DFT results

ordered Hf₀.₂₅Zr₀.₇₅O₂ (No. 115), V_Zr⁰ (site 1 of 2), 48-atom host supercell / revPBE / total magnetic moment per cell: 4.001 μ_B / largest local magnetic moment (spin contribution): 0.571 μ_B
Hf₃P₂Se₂S (No. 38) / DFT-PBE / E_form: -0.98 eV atom⁻¹
(11-20)-oriented NiAs-type nickel monotelluride surface (No. 194), thickness t = 4.0 Å / DFT (LDA) / E_vac − EF: 4.41 eV
ordered LiAl₀.₅In₀.₅W₂O₈ (No. 5) / MS2 (remark: doubtful: it includes the strain energy of another functional's geometry) / energy of mixing ΔE_mix (reference states: LiAlW₂O₈ and LiInW₂O₈, both in space group P2): 13.04 meV per atom
(100)-oriented Te₈Se surface (No. 5), thickness t = 11.1 Å / HSE06@PBE / computed band gap: 0.99 eV
(0001)-oriented beta-germanium(IV) nitride surface (No. 176), thickness t = 6.2 Å / DFT (LDA) / computed lowest direct bandgap: 1.160 eV
YGaAlN3 (P21) / DFT-PBE / electron effective mass: 0.69 m_e
titanium platinum silicide TiPtSi (No. 216), (110) surface, thickness t = 10.4 Å / HSEsol / EA: 3.98 eV
CuAu-ordered Al₀.₅Ga₀.₅N (No. 115) / revPBE / VRH shear modulus G: 105.0 GPa / Young's modulus E in the Hill approximation: 264.2 GPa / energy of mixing ΔE_mix (reference states: GaN and AlN, both in space group F-43m): 3.110 meV per atom / ν_VRH: 0.258 / polycrystalline longitudinal sound velocity: 8.489 km s⁻¹ / transverse sound velocity vt of the polycrystalline aggregate: 4.849 km s⁻¹
SnGe (P63mc) / DFT-PBEsol / electronic density of states near the Fermi level (within about 0.4 eV): 0.083 states/eV per atom / VRH shear modulus G: 31.77 GPa / Young's modulus E in the Hill approximation: 79.44 GPa / second-order elastic constant C11: 99.71 GPa / second-order elastic constant C12: 34.75 GPa / second-order elastic constant C13: 22.92 GPa
ordered In₀.₅Ga₀.₅Se₀.₁₂₅S₀.₃₇₅Te₀.₅, ultrathin sheet / DFT-PBE (remark: doubtful) / EA: 3.86 eV
(001)-oriented B1 lead(II) selenide surface, thickness t = 9.3 Å / WC / surface energy per unit area: 0.29 J m-2
(100)-oriented In₅N₄As surface (No. 44), thickness t = 3.7 Å / AM05 / ionization energy: 5.08 eV
(11-20)-oriented wurtzite zinc telluride surface, thickness t = 8.7 Å / DFT-PBE / computed band gap: 2.02 eV [expt.: ZnTe (P63mc): optical gap = 3.13 eV (nanostructure, 1.5 nm, (11-20) face, UV-Vis absorption)]
1T-TaS2 (P-3m1), sheet, 1 layer / PET-OMat-S (machine-learned potential) (remark: doubtful: it includes the strain energy of another functional's geometry) / E_form: -1.04 eV atom⁻¹
AlBNSb (R3m), (11-20) surface, 8.5 Å film / PET-OMat-S (machine-learned potential) / surface energy per unit area: 0.37 J m-2